Simulation summary

formula, symmetry, system, theory, remark, result, measured
BeCdSi2As4, "I-4, no. 82", -, mBJ, -, electron effective mass 0.29 electron masses, -
AgBS2, "C2/m, no. 12", using the AgBSe2 cell parameters, r2SCAN meta-GGA, -, mean distance to the nearest neighbour 2.060 Å; mean distance from the S site to its first shell of neighbours 1.964 Å, -
Fr4Na4Te3Se, "I4mm, no. 107", uniaxial strain ε = +2% along [110], PET-MAD-S 1.6 (machine-learned potential), -, volume 40.1 Å³ per atom, -
Mn2Pb3Se2Te3, "R3m, no. 160", -, DFT (PBEsol), not the ground state, volume 27.1 Å³ per atom, -
Lu3TeS2, "P-3m1, no. 164", -, DFT (PBEsol), -, phonon-limited resistivity at 300 K 47.0 μΩ cm, -
LaBi4AgS8, R3m, -, DFT (PBEsol), without LO-TO splitting, highest zone-center phonon 308 cm⁻¹, -
Fe8In, "I4/mmm, no. 139", -, mBEEF, -, density of states within about 0.2 eV of the Fermi level 0.766 states/eV per atom; spin polarisation near the Fermi level -53.40 %; largest spin moment on one atom 2.740 μB, -
Sc2InBN4, Pm, -, SOGGA, -, formation energy -0.88 eV per atom, -
NbPt2, "Immm, no. 71", biaxially strained by -0.8% in the (001) plane, DFT (PBEsol), -, volume 15.4 Å³ per atom, unstrained NbPt2 (Immm): volume 15.60 Å³/atom (diffraction)
SrSi2-type barium disilicide, -, -, DFT (PBEsol), -, lowest optical phonon at the zone centre (negative if imaginary) 54.84 cm⁻¹, -
Mg2Mn2Ti, "I4/mmm, no. 139", -, r2SCAN meta-GGA, doubtful, lowest optical phonon at the zone centre (negative if imaginary) 141.3 cm⁻¹, -
ZrTi2SnS8, "P2/m, no. 10", biaxially strained by +0.75% in the (001) plane, r2SCAN+D3(BJ), -, volume 21.3 Å³ per atom, -